Simulation summary

| Crystal | Space group | Case | Method | Remark | Result | lab value |
|---|---|---|---|---|---|---|
| Co$_{3}$IrSi$_{8}$ | C2/m | - | DFT-PBEsol | - | volume 13.1 Å³/atom | - |
| ordered Ta$_{0.2}$Nb$_{0.8}$C | R-3m | at 12 GPa | AM05 | - | theoretical band gap 0.00 eV | - |
| ordered Ba$_{0.5}$Ca$_{0.5}$F$_{2}$ | P4/mmm | +3% biaxial strain in the (001) plane | HSE06@PBE | - | theoretical band gap 8.28 eV | - |
| Sr2HfRuO6 | I4/m | - | MACE-MPA-0 (machine-learned potential) | - | lowest optical phonon at the zone centre (negative if imaginary) -36.14 cm⁻¹ | - |
| ZnNi3O4 | R-3m | -1% biaxial strain in the (0001) plane | mBJ | - | theoretical band gap 3.75 eV | - |
| TaSe$_{2}$ (tantalum(IV) selenide) | P6$_{3}$/mmc | -0.75% biaxial strain in the (0001) plane | PBE+D3(BJ) | - | lattice constant a 3.400 Å; lattice constant c 12.72 Å; density 8.837 g/cm³; mean distance to the nearest neighbour 2.589 Å; shortest distance from Se to its first shell of neighbours 2.589 Å; longest distance from Se to its first shell of neighbours 2.589 Å | unstrained TaSe2 (2H, P63/mmc): density 8.66 g/cm³; unstrained TaSe2 (P63/mmc): a = 3.437, c = 12.8 Å (powder XRD) |
| Sn$_{3}$Se$_{2}$Te | P-3m1 | +0.75% biaxial strain in the (0001) plane | DFT-PBEsol | - | lattice constant a 4.311 Å; lattice constant c 10.38 Å; density 6.380 g/cm³; mean distance to the nearest neighbour 3.009 Å; shortest distance from Sn to its first shell of neighbours 2.986 Å; longest distance from Sn to its first shell of neighbours 3.123 Å | - |
| Y$_{3}$InN$_{4}$ | R-3m | - | SevenNet-0 (machine-learned potential) | - | shear modulus (Hill average) 60.70 GPa; Young's modulus (Hill average) 159.1 GPa; elastic constant C11 240.0 GPa; elastic constant C12 104.0 GPa; elastic constant C13 82.44 GPa; elastic constant C33 243.2 GPa | - |
| Cd$_{2}$BiPTe$_{6}$ | P31m | - | BLYP | - | theoretical band gap 0.00 eV | - |
| Na$_{4}$Pd$_{3}$AuPb$_{4}$ | C222 | - | DFT-PBEsol | - | density of states within about 0.4 eV of the Fermi level 0.359 states/eV per atom | - |
| YRu$_{2}$P$_{2}$ | I4/mmm | - | PET-OMat-S (machine-learned potential) | - | volume 15.7 Å³/atom | - |
| NaInO$_{2}$ (sodium indate) | R-3m | +2.4% biaxial strain in the (0001) plane, other dimensions held | revPBE+D3 | - | mean electron effective mass 0.26 m_e | - |
| Au$_{4}$SnIn | R3 | at 8 GPa | DFT-PBE | - | volume 19.2 Å³/atom | - |
| Cd$_{3}$In | Immm | - | DFT-r2SCAN | - | theoretical band gap 0.00 eV | - |
| AgVSe$_{2}$ | R-3m | - | DFT-PBEsol | not the ground state | density of states at the Fermi level 1.058 states/eV per atom; mean Fermi velocity 1.538 10⁵ m/s; spin polarisation near the Fermi level 99.23 %; largest spin moment on one atom 1.755 μB | - |
| Sc$_{3}$YGa$_{2}$N$_{6}$ | Cm | - | DFT (LDA) | doubtful: it includes the strain energy of another functional's geometry | formation energy -1.49 eV/atom | - |
| FeVSi2 | P21 | - | WC | - | density of states within about 0.2 eV of the Fermi level 0.824 states/eV per atom | - |
| LiNbSO | Pmm2 | -2.4% uniaxial strain along [100] | MACE-MPA-0 (machine-learned potential) | - | energy relative to the unstrained cell 3.614 meV/atom; uniaxial stress, positive in tension -3.040 GPa | - |
| Ir$_{2}$Co$_{3}$ | Immm | -1.5% biaxial strain in the (001) plane | DFT-r2SCAN | - | density of states within about 0.2 eV of the Fermi level 1.023 states/eV per atom; spin polarisation near the Fermi level -35.86 %; largest spin moment on one atom 1.969 μB | - |
| RbZn$_{4}$As$_{3}$ | P4/mmm | -0.75% biaxial strain in the (001) plane | PET-OMat-S (machine-learned potential) | - | lowest optical phonon at the zone centre (negative if imaginary) 41.71 cm⁻¹ | - |
| ordered Zr$_{0.5}$Hf$_{0.5}$Ge | Immm | - | PET-OMat-S (machine-learned potential) | - | lowest optical phonon at the zone centre (negative if imaginary) 75.40 cm⁻¹ | - |
| AlB3N4 | Pm | +3.6% shear strain between [100] and [010] | GFN1-xTB (tight binding) | doubtful | hole mass (harmonic mean over directions) 1.307 m_e | - |
| Hf$_{2}$ZrS$_{3}$Se$_{3}$ | P3m1 | +0.75% biaxial strain in the (0001) plane | r²SCAN+D3(BJ) | - | volume 24.0 Å³/atom | - |
| ordered Al$_{0.75}$Ga$_{0.25}$As | P-43m | +1.5% biaxial strain in the (111) plane | DFT-PBE | - | theoretical band gap 0.85 eV | unstrained Al0.75Ga0.25As (alloy, F-43m): band gap 2.0 eV (300 K, indirect, Schottky barrier photoresponse) |
| RuCo$_{3}$Ni | R3m | on the lattice of FeCo3Ni | r²SCAN+rVV10 | - | net magnetic moment 1.25 μB/atom | - |
| Mg2CdHgTe4 | Cm | +0.75% biaxial strain in the (001) plane | DFT-PBEsol | - | longest distance from Te to its first shell of neighbours 2.838 Å; strain normal to the (001) plane -0.924 % | - |
| ordered GaAs$_{0.8}$Sb$_{0.2}$ | R3m | - | DFT-PBEsol | - | lattice constant a 4.070 Å; lattice constant c 49.88 Å; density 5.363 g/cm³; mean distance to the nearest neighbour 2.466 Å; shortest distance from Sb to its first shell of neighbours 2.561 Å; longest distance from Sb to its first shell of neighbours 2.641 Å | - |
| In4AlGa3P6As2 | Pm | -1.6% biaxial strain in the (001) plane | DFT-PBE | - | longest distance from Ga to its first shell of neighbours 2.443 Å; strain normal to the (001) plane 0.804 % | - |
| Hf$_{2}$Mo$_{5}$N$_{7}$ | C2/m | - | r²SCAN+SOC | doubtful: it includes the strain energy of another functional's geometry | formation energy -0.66 eV/atom | - |
| Ag5Au3Sb4 | Pmm2 | - | DFT-PBEsol | - | formation energy 0.05 eV/atom | - |
| L12 PdCu$_{3}$ | - | - | DFT-PBE | - | volume 13.0 Å³/atom | volume 12.56 Å³/atom (diffraction) |
| LuSi2NbO8 | I-4m2 | +1.5% biaxial strain in the (001) plane | DFT-PBE | - | volume 11.4 Å³/atom | - |